Na6(PO4)2·H2O (C2/c): calculated and measured properties

Volume
- expt.: 11.35 Å³/atom (diffraction)
- calculated, the RPA on the volume (on PBEsol's orbitals): 11.31 Å³/atom
- calculated, r2SCAN meta-GGA: 11.12 Å³/atom
- calculated, r²SCAN+rVV10: 10.93 Å³/atom